First-principles data

CaMgSi (P4/nmm, tetragonal)
functional: r²SCAN
atomic volume: 23.3 Å³ per atom
observed: CaMgSi (Pnma): volume 22.93 Å³/atom (296 K, diffraction)

GeH2·NH3·H2O (P21, monoclinic)
functional: r2SCAN+rVV10
mass density: 1.90 g cm⁻³
cohesion energy: 3.24 eV atom⁻¹

NaBaP (P63/mmc, hexagonal)
functional: r²SCAN
electronic part of the relative permittivity (ε_el): 7.59

Na2SnSb2 (I-42d, tetragonal)
functional: DD-r2SCANH with spin-orbit coupling
minimum direct energy gap less the fundamental gap with the dielectric-dependent hybrid DD-r²SCANH: 0.01 eV

YTe5 (P4/nmm, tetragonal)
functional: r2SCAN+rVV10
mass density: 6.44 g cm⁻³
cohesion energy: 3.48 eV atom⁻¹
D(E_F): 0.383 per eV per atom

BaCd2As2 (I4/mmm, tetragonal)
functional: r²SCAN
formation energy from the elements: -0.74 eV atom⁻¹

Tl2TeO6 (P321, trigonal)
functional: r2SCAN+rVV10
m_e*: 0.15 m₀

β-BBO (BaB2O4)
functional: r²SCAN
atomic volume: 13.8 Å³ per atom
observed: volume 13.85 Å³/atom (173 K, diffraction)

Rb3(PF6)2I (R-3c, rhombohedral)
functional: r2SCAN+rVV10
net magnetic moment μ: 0.00 μ_B/atom

NaTmHg4Tl2 (Amm2, orthorhombic)
functional: r²SCAN
atomic volume: 24.4 Å³ per atom

La2Lu4Pd2Ag3 (I4/mmm)
functional: r²SCAN
formation energy from the elements: -0.48 eV atom⁻¹

Li2CN2 (I4/mmm)
functional: HSE06
calculated minimum direct band gap: 4.89 eV

Rh2ZnH2 (Imm2, orthorhombic)
functional: PBEsol
formation energy from the elements: -0.17 eV atom⁻¹

PbLa2S4 (Cc)
functional: HSE06 with spin-orbit coupling
ΔE_g (smallest vertical gap minus band gap, HSE06 with SOC): 0.14 eV
HSE06 band gap reduction due to spin-orbit coupling: 0.27 eV

CsAuS (Cmcm)
functional: r2SCAN+rVV10
pressure dependence of the mean index of refraction d⟨n⟩/dP: 50.41 10⁻³ per GPa
max. stress optical coefficient (SOC): 35.1 per TPa
maximum M_2 (longitudinal acoustic mode): 137.93 10⁻¹⁵ s³/kg
max. Brillouin FOM (n⁷p²/ρv): 1228.8 10⁻⁹ m² s/kg

USc2C3 (Immm, orthorhombic)
functional: r²SCAN
formation energy from the elements: -0.58 eV atom⁻¹